CaZn2As2 [P-3m1] was studied in r2SCAN, where its modulus of elasticity in shear equals 41 GPa and its elastic modulus equals 102 GPa.
Within HSE06, Au2P7 [C2/m] is found to have a calculated band gap Eg of 0.63 eV.
Cr2TeO6 [P42/mnm] was studied in PBE, where its cell volume per atom equals 10.7 Å3/atom. As measured, it has a volume of 10.35 Å³/atom (diffraction).
Within HSE06, Lu2CuPS2 [C2/m] is found to have a calculated minimum direct energy gap of 1.02 eV.
Sb3AsO6 [R-3m] was studied in r²SCAN+D4, where its formation enthalpy equals -1.40 eV per atom.
VReB [Cmcm] was studied in PBE, where its theoretical density equals 12.43 g/cm^3, its cohesive energy (E_coh) equals 7.04 eV per atom and its total DOS at the Fermi energy equals 0.67 per eV per atom.
Within r2SCAN, CsNp2O7 [Pc] is found to have a cell volume per atom of 18.3 Å3/atom.
NiPtAl [P-3m1] was studied in r2SCAN, where its cell volume per atom equals 13.1 Å3/atom.
Within r²SCAN+U+rVV10, CoICl [I212121] is found to have a cell volume per atom of 31.3 Å3/atom.
Within HSE06, NaGa4Br5 [Cmcm] is found to have a calculated minimum direct energy gap of 2.16 eV.
Rb3TiS3Br [P63] was studied in r²SCAN+rVV10, where its theoretical density equals 3.23 g/cm^3, its E_hull (compound itself excluded from the hull) equals 83 meV per atom and its cohesive energy (E_coh) equals 3.89 eV per atom.
MnNi3Al2 [P-3m1] was studied in r2SCAN, where its cell volume per atom equals 11.9 Å3/atom.
Within HSE06, rhodium orthovanadate (RhVO4) [P2/c] is found to have a calculated minimum direct energy gap of 1.41 eV.
Within r2SCAN, Pt2CuCd [P4/mmm] is found to have a calculated band gap Eg of 0.00 eV.
Within r2SCAN, Mn3B10 [C2/m] is found to have a formation enthalpy of -0.23 eV per atom.
Ba2MnZn2As2O2 [I4/mmm] was studied in r2SCAN (remark: the magnetic order is undecided), where its magnetization M equals 0.00 μB per atom.